First-principles data

At the HSE06@PBE level, a sheet of orthorhombic germanium monosulfide (layer count 3) shows a calculated smallest direct gap of 2.035 eV. When bulk GeS (Pnma) is measured, the smallest direct gap is 1.7 eV (single crystal, 20 K, photoreflectance). According to r2SCAN+D4, Ga2O3 (R-3) has a calculated smallest direct gap of 3.848 eV. As measured, Ga2O3 (β, C2/m) has a smallest direct gap of 4.9 eV (ARPES).